Crystal & Symmetry & System & experiment & Theory & Remark & Result \\
\hline
ScLaSe$_{3}$ & Pnma, no. 62 & - & - & HSE06 & - & calculated VBM–CBM gap 2.25 eV \\
MgKP & P2$_{1}$3, no. 198 & - & - & HSEsol & - & net magnetization 0.00 μB per atom \\
SnHgCs$_{2}$ & Cmme, no. 67 & - & - & r2SCAN & - & volume per atom 48.2 Å³ per atom \\
Th$_{2}$AcPS$_{4}$ & Pna2$_{1}$, no. 33 & - & - & r²SCAN+rVV10 & the crystal is unstable & decomposition energy for release of solid S 1.30 eV per S atom \\
ScFeCsTe$_{3}$ & Cmcm, no. 63 & - & - & r²SCAN+rVV10 & - & net magnetization 0.00 μB per atom \\
Co$_{2}$AgCl$_{6}$ & P2$_{1}$/m, no. 11 & - & - & HSE06 & - & E$_{g}$^HSE06 1.13 eV \\
Ga$_{2}$Te$_{5}$ & I4/m, no. 87 & - & Ga2Te5 (I4/m): smallest direct gap 1.36 eV (film, optical absorption corrected for scattering) & HSE06 & - & calculated minimum vertical gap between the valence and conduction bands 1.70 eV \\
SnNi$_{2}$Mg & Fm-3m, no. 225 & compare: unasked & volume 14.17 Å³/atom (diffraction) & LDA & - & V$_{LDA}$ 13.63 Å³ per atom; LDA formation energy -0.316 eV/atom \\
Cu$_{3}$RbI$_{4}$ & P2, no. 3 & - & - & r²SCAN+rVV10 & - & volume per atom 32.9 Å³ per atom \\
LiGeSbO$_{4}$ & P2$_{1}$, no. 4 & - & - & r²SCAN+U & - & calculated minimum vertical gap between the valence and conduction bands 3.79 eV \\
FeTiO$_{4}$H & Pc, no. 7 & - & - & r²SCAN+U & - & formation enthalpy -2.23 eV/atom \\
ZnLi$_{2}$SiO$_{4}$ & Pc, no. 7 & - & - & PBE & - & formation enthalpy -2.29 eV/atom \\
CuCs$_{2}$O$_{3}$ & P-1, no. 2 & - & - & r²SCAN+rVV10 & - & formation enthalpy -0.93 eV/atom \\
Rb3Hg2F7 & I4/mmm & - & - & r2SCAN & - & volume per atom 19.7 Å³ per atom \\
Mn$_{3}$Sr$_{4}$O$_{10}$ & Cmce, no. 64 & - & - & r²SCAN+U & - & maximal altermagnetic spin-splitting energy 0.07 eV; mean altermagnetic band splitting 0.006 eV; E(lowest non-altermagnetic order) − E(lowest altermagnetic order) 0.0 meV per magnetic atom \\
CuCN & P6$_{3}$mc, no. 186 & - & CuCN (phase not stated): formation enthalpy 95 kJ/mol (298 K) & r2SCAN & - & formation enthalpy 0.42 eV/atom \\